VPtGa (space group Cmcm, no. 63), under uniaxial strain of -4.5% in the [010] direction; HSE06 hybrid DFT; density of states within about 0.4 eV of the Fermi level 0.293 states/eV per atom; largest spin moment on one atom 2.220 μB; uniaxial stress, positive in tension -12.22 GPa
BaY2Hg4 (space group Immm); SevenNet-l3i5 (machine-learned potential); lowest optical phonon at the zone centre (negative if imaginary) 25.82 cm⁻¹
Nb5WCo4 (space group P4/mmm, no. 123); r2SCAN meta-GGA; density 10.05 g/cm³; mean distance to the nearest neighbour 2.662 Å; lattice constant a 3.202 Å; lattice constant c 14.25 Å; mean distance from the Nb site to its first shell of neighbours 2.830 Å
LuAlH6 (space group R-3m, no. 166); PET-OMat-S (machine-learned potential); energy of formation -0.26 eV/atom
Nb4ZnC2As (space group P-6m2, no. 187); MACE-MPA-0 (machine-learned potential) (remark: without LO-TO splitting); top optical phonon 493 cm-1
Sr2Ni2As2N (space group C2/m, no. 12); r2SCAN meta-GGA; volume 18.9 Å³/atom
URuGa5 (space group P4/mmm, no. 123); r2SCAN meta-GGA (remark: not the ground state; doubtful); energy of formation -0.42 eV/atom
Zr2TiSn2Se10 (space group P3m1, no. 156); rev-vdW-DF2 (remark: doubtful: the gap is so narrow that the bands may be crossed or inverted); calculated band gap 0.02 eV
Cs2Hg2Te3 (space group C2/m, no. 12), shear strain of +1.5% between the [100] and [010] directions; HSE06 hybrid DFT; calculated smallest direct gap 0.971 eV; energy relative to the unstrained cell 0.231 meV/atom; shear stress 0.114 GPa
MgGa2Se2S2 (space group C2), on the lattice of MgAl2Se2S2; r2SCAN meta-GGA; elastic Debye temperature 278.4 K
Co3Ru3Al5Ge (space group Cmm2, no. 35); r2SCAN meta-GGA; lattice constant a 4.138 Å; lattice constant b 12.42 Å; lattice constant c 5.773 Å; density 7.695 g/cm³; mean distance to the nearest neighbour 2.494 Å
ZrV3Co4Ge4 (space group Pm, no. 6); MACE-MPA-0 (machine-learned potential); volume 13.7 Å³/atom
SrRh2SiGe (space group Fmm2, no. 42), atomic ordering with Fmm2 symmetry; SG4 (remark: doubtful: it includes the strain energy of another functional's geometry); energy of formation -0.88 eV/atom
Zr4InGaC2 (space group R-3m, no. 166); PET-MAD-S 1.6 (machine-learned potential); volume 17.7 Å³/atom
skutterudite LaRu4Sb12, under uniaxial strain of +1.5% in the [001] direction; r2SCAN meta-GGA; calculated band gap 0.00 eV; vs experimental value: unstrained LaRu4Sb12 (Im-3): band gap = 0 eV (a metal, no gap)
Cu4In2Sn (space group R-3m); vdW-DF-cx (remark: doubtful: it includes the strain energy of another functional's geometry); energy of formation 0.26 eV/atom
Ca2LiZn3Al4 (space group P-4m2, no. 115); DFT (PBEsol) (remark: doubtful); density of states within about 0.2 eV of the Fermi level 0.392 states/eV per atom
BaTi2GaO6 (space group Cm, no. 8); HSE06 hybrid DFT; net moment 0.10 μB/atom
TiSnS2Se2 (space group C2/m, no. 12); r²SCAN+rVV10; energy of formation -0.91 eV/atom
LaMnAl6 (space group P4/mmm, no. 123); MACE-MPA-0 (machine-learned potential); bulk modulus 77 GPa
PoBiBr (space group P3m1, no. 156), under uniaxial strain of +1% in the [11-20] direction; rev-vdW-DF2; median energy of the optical transitions 2.796 eV
In2MnZnF6 (space group Fm-3m); PBEsol+U; hole mass (harmonic mean over directions) 1.564 m_e; shear modulus (Hill average) 23.14 GPa; Young's modulus (Hill average) 63.16 GPa; elastic constant C11 122.1 GPa; elastic constant C12 55.78 GPa; elastic constant C44 18.11 GPa
wolframite-type InVO4, -1% biaxial strain parallel to (100); CHGNet 0.3.0 (machine-learned potential); volume 11.4 Å³/atom; vs experimental value: unstrained InVO4 (Cmcm): volume = 13.53 Å³/atom (diffraction)
BaAg2Al (space group Cmcm, no. 63); r2SCAN meta-GGA; density of states within about 0.2 eV of the Fermi level 0.612 states/eV per atom